Simulation summary

With GGA-PBEsol, we obtain for HfVTi$_2$N$_4$ [No. 25] an average DOS within approximately ±0.2 eV of the Fermi level of 0.534 states/eV per atom, a Hill shear modulus of 151.6 GPa, a modulus of elasticity (Hill average) of 388.3 GPa, a Voigt-Reuss-Hill Poisson ratio ν$_{VRH}$ of 0.281, a longitudinal wave velocity of the polycrystalline aggregate of 7.784 km s⁻¹ and a transverse sound velocity v$_t$ of the polycrystalline aggregate of 4.295 km s⁻¹. With r2SCAN+rVV10, we obtain for PtGe$_2$ (platinum digermanide) [No. 225] a cell volume per atom of 18 Å3/atom. As measured, PtGe2 (Pnnm) has a volume of 17.39 Å³/atom (diffraction). With MACE-MPA-0 (machine-learned potential), we obtain for Sc3Se2S2 [C2/m] (+2% biaxial strain in the (001) plane) (remark: without LO-TO splitting) a maximum zone-center phonon frequency (no LO-TO splitting) of 264 cm⁻¹. Calculations on SrAgZnSi$_2$ [No. 119] with r²SCAN yield a ρ$_{ph}$(300 K) in the ab plane of 13.07 μΩ-cm, a phonon resistivity ρ$_{ph}$ parallel to c at T = 300 K of 15.28 μΩ-cm, an electron-phonon coupling parameter of 0.290 and an electron mean free path at 300 K of 15.05 nm. Calculations on MnTiF$_6$ (manganese hexafluorotitanate) [No. 148] with r²SCAN (remark: without LO-TO splitting) yield a maximum zone-center phonon frequency (no LO-TO splitting) of 611 cm⁻¹. Calculations on MgGa2Se4 [Cmcm] with GGA-PBEsol yield a formation energy of -0.6 eV atom⁻¹. Calculations on Sc2PbSnO6 [R3] (+3% biaxial strain in the (0001) plane, other dimensions held) with SevenNet-l3i5 (machine-learned potential) yield a ΔE vs. the undeformed cell of 25.02 meV/atom and a direction-averaged in-plane stress σ$_{ip}$ (positive for tension) of 9.396 GPa. Calculations on Mg$_2$Ge (magnesium germanide) [No. 129] with PET-OMAD-S (machine-learned potential) yield a cell volume per atom of 20 Å3/atom. With MACE-MPA-0 (machine-learned potential), we obtain for AuMn$_2$Zn [No. 119] (remark: not the ground state) a cell volume per atom of 15 Å3/atom. With HSEsol, we obtain for ZrTiCu$_4$In$_2$ [No. 123] an average DOS within approximately ±0.2 eV of the Fermi level of 0.347 states/eV per atom. Calculations on Ti2NbAlC2 [P63mc] with PET-OMat-S (machine-learned potential) yield a B$_0$ of 167 GPa. With r2SCAN+D3(BJ)-ATM, we obtain for HgZn3S4 [Cm] (at 1.5 GPa) a cell volume per atom of 20 Å3/atom. Calculations on YRu$_2$GeSi [No. 107] ((001)-plane biaxial strain: +3%) with GGA-PBEsol yield a lowest optical-branch frequency at the BZ center (negative for an imaginary mode) of 120.4 cm⁻¹. Calculations on Cd3ZnTe3S [Pmm2] (+2% uniaxial strain along [001]) with DD-RSH-CAM+SOC yield a calculated band gap of 1.3 eV. Calculations on Ge$_2$Sn$_4$SiC [No. 38] (-0.8% uniaxial deformation along [100]) with LDA yield a cell volume per atom of 24 Å3/atom. Calculations on La$_2$RhAuC [No. 123] with r2SCAN+D3(BJ)+SOC yield an average DOS within approximately ±0.2 eV of the Fermi level of 0.435 states/eV per atom.